Simulation summary

WC gives ordered Hf0.5Zr0.5Si0.5Ge0.5O4 (space group I-4m2) (uniaxial strain ∥ [110]: +3%) a calculated band gap of 4.55 eV. r2SCAN meta-GGA gives a freestanding sheet of VTe2 a largest spin moment on one atom of 1.212 μB. vdW-DF-cx gives Rb2MoHgF6 (space group Fm-3m) (remark: doubtful: it includes the strain energy of another functional's geometry) an energy of formation of -2.41 eV per atom. rev-vdW-DF2 predicts that ordered MoS1.5Te0.5 (space group Pmn2_1) has a calculated smallest direct gap of 0.600 eV. PET-MAD-S 1.6+D3(BJ) (machine-learned potential) gives ordered Ta0.5Nb0.5Sb (space group Imm2) a volume of 21.0 Å³ per atom. PBE0@PBE predicts that Zr6Ba2BCl17 (space group I4/m) (pressure: 1.5 GPa) has a calculated band gap of 2.39 eV. MACE-MPA-0 (machine-learned potential) predicts that Heusler Zn2CuAu (space group Fm-3m) has a volume of 14.7 Å³ per atom. Experimentally, it has a volume of 14.26 Å³/atom (diffraction). GGA-PBEsol predicts that CrMo3N4 (space group C2/m) has a shortest distance from Mo to its first shell of neighbours of 2.152 Å and a longest distance from Mo to its first shell of neighbours of 2.158 Å. vdW-DF-cx gives SnSSe (space group P-3m1) (under biaxial strain of -2.4% in the (0001) plane) a volume of 24.2 Å³ per atom. GGA-PBE gives ZnSb2 (space group Pa-3) (remark: without LO-TO splitting) a top optical phonon of 162 cm⁻¹. GGA-PBEsol predicts that Ga4As3Bi (space group Pmm2) has a density of 5.990 g/cm³, a mean distance to the nearest neighbour of 2.488 Å, a lattice constant a of 4.110 Å, a lattice constant b of 8.246 Å, a lattice constant c of 5.829 Å and a mean distance from the Bi site to its 4 nearest neighbours of 2.673 Å. GGA-PBEsol gives a freestanding sheet of SbVSe4 (uniaxial strain of -1.6% in the sheet plane, transverse to the shortest primitive vector) a work function of 5.23 eV. revTPSS predicts that WSb (space group P6_3/mmc) has a volume of 21.1 Å³ per atom. PET-OMat-S (machine-learned potential) gives Si4C3Ge (space group P63mc) (-3% uniaxial strain along [0001]) a volume of 12.5 Å³ per atom. GGA-PBEsol gives ordered Hg0.2Zn0.8S (space group R3m) (uniaxial strain ∥ [1-100]: -1%) a volume of 20.3 Å³ per atom. DFT-LDA predicts that TiVO4 (space group I-4m2) (+1.5% biaxial strain in the (001) plane) has a density of states within about 0.2 eV of the Fermi level of 0.523 states/eV per atom, a spin polarisation near the Fermi level of 79.56 %, a largest spin moment on one atom of 0.728 μB, an energy relative to the unstrained cell of 4.946 meV/atom and a mean in-plane stress, positive in tension of 5.178 GPa. GGA-PBEsol gives ordered ZnTe0.5Se0.5 (space group R-3m) (with the lattice vectors of Mn2TeSe) a calculated band gap of 0.00 eV. Measurements on unstrained ZnTe0.5Se0.5 (alloy, F-43m) find a band gap of 2.12 eV. GFN1-xTB (tight binding) predicts that ordered WSe1.75S0.25 (space group Cm) (under biaxial strain of -3% in the (001) plane) has a volume of 17.6 Å³ per atom. MACE-MPA-0+D3(BJ) (machine-learned potential) predicts that La5LuO9 (space group P3m1) (remark: without LO-TO splitting) has a top optical phonon of 526 cm⁻¹. GGA-PBEsol gives ordered Ga0.5Al0.5As (space group P3m1) a volume of 23.0 Å³ per atom. rigid-ion Morse (force field) predicts that ordered Mg0.25Zn0.75O (space group Cm) has a volume of 11.7 Å³ per atom. r2SCAN meta-GGA gives NiAuCo2As2 (space group P-62m) (remark: doubtful: the average over energy may be far from the value at the Fermi level itself, and can even change the other way) a density of states within about 0.4 eV of the Fermi level of 0.791 states/eV per atom. DFT-LDA predicts that SnMgO2 (space group P4mm) has a hole mass (harmonic mean over directions) of 1.700 m_e. GGA-PBE predicts that ordered Cd0.5Zn0.5Se0.25Te0.75 (space group R3m) has a volume of 31.2 Å³ per atom. LDA (VWN) predicts that a freestanding sheet of ReMoS4 (in-plane ε_xx = ε_yy = -1.5%) has a density of states within about 0.2 eV of the Fermi level of 0.503 states/eV per atom. r2SCAN meta-GGA predicts that W2TiRuO8 (space group Cm) has a volume of 11.4 Å³ per atom. DFT-LDA predicts that ordered CuIn0.5Ga0.5Se2 (space group I-4) (+4.5% shear, axes [001] and [100]) has a shear stress of 1.728 GPa. PW91 predicts that L12 SnPd3 has a volume of 16.5 Å³ per atom. Measurements on SnPd3 (Pm-3m) find a volume of 15.71 Å³/atom (diffraction). r2SCAN meta-GGA gives Ta3Nb5N8 (space group P3m1) (-1.5% biaxial strain in the (0001) plane) a lattice constant a of 2.904 Å, a lattice constant c of 23.18 Å, a density of 10.98 g/cm³, a mean distance to the nearest neighbour of 2.213 Å, a shortest distance from Nb to its first shell of neighbours of 2.213 Å and a longest distance from Nb to its first shell of neighbours of 2.223 Å. rSCAN gives Cs2FI (space group P4/mbm) a calculated band gap of 3.69 eV. GGA-PBE predicts that Ta2Ti (space group P-3m1) (remark: without LO-TO splitting) has a top optical phonon of 164 cm⁻¹. PET-OMat-S (machine-learned potential) gives L10 PdZn (space group P4/mmm) a volume of 14.5 Å³ per atom. When it is measured, the volume is 14.06 Å³/atom (diffraction).